Simulation summary

Nb2SC MAX phase was studied in PET-MAD-S 1.6 (machine-learned potential), where its volume equals 14.0 Å³/atom.

GaAl3Sb4 in P-4m2 was studied in DFT (LDA), where its volume equals 28.2 Å³/atom.

cubic BAs in F-43m was studied in PBE+D3(BJ), where its hole mass (harmonic mean over directions) equals 0.236 m_e.

Within DFT (r2SCAN), LaInGe in P63/mmc is found to have a formation energy of -0.66 eV/atom.

Hf2WCN2 in P3m1 was studied in DFT (r2SCAN), where its resistivity times mean free path, ρλ (in the basal plane) equals 8.890 10⁻¹⁶ Ω m², its resistivity times mean free path, ρλ (along c) equals 52.91 10⁻¹⁶ Ω m², its Poisson's ratio (Hill average) equals 0.242, its longitudinal speed of sound in a polycrystal equals 6.105 km/s, its transverse speed of sound in a polycrystal equals 3.562 km/s and its elastic Debye temperature equals 522.4 K.

WGeSi in I4mm was studied in PET-OMAD-S (machine-learned potential), where its shear modulus (Hill average) equals 153.0 GPa, its Young's modulus (Hill average) equals 365.6 GPa, its elastic constant C11 equals 363.6 GPa, its elastic constant C12 equals 118.8 GPa, its elastic constant C13 equals 96.57 GPa and its elastic constant C33 equals 451.6 GPa.

antifluorite sodium selenide ((001) biaxial strain, ε = +3%) was studied in DFT-PBEsol, where its shear modulus (Hill average) equals 14.36 GPa, its Young's modulus (Hill average) equals 35.08 GPa, its energy relative to the unstrained cell equals 7.139 meV/atom, its mean in-plane stress, positive in tension equals 1.435 GPa and its Poisson's ratio (Hill average) equals 0.222.

Rb in Im-3m (at 6 GPa) was studied in DFT (LDA), where its volume equals 42.4 Å³/atom. In the lab, Rb (Im-3m) at ambient pressure shows a volume of 88.37 Å³/atom (77 K, diffraction).

O3-sodium cobalt oxide in R-3m (pressure: 7.5 GPa) was studied in PET-OMAD-S (machine-learned potential), where its volume equals 8.8 Å³/atom.

Li3Ga2 in R-3m was studied in DFT (r2SCAN), where its resistivity times mean free path, ρλ (along c) equals 18.22 10⁻¹⁶ Ω m².

Within PET-OMat-S (machine-learned potential), half-Heusler ScNiBi is found to have a volume of 20.3 Å³/atom.

Ta2GaC MAX phase was studied in PET-OMat-S (machine-learned potential), where its volume equals 14.5 Å³/atom.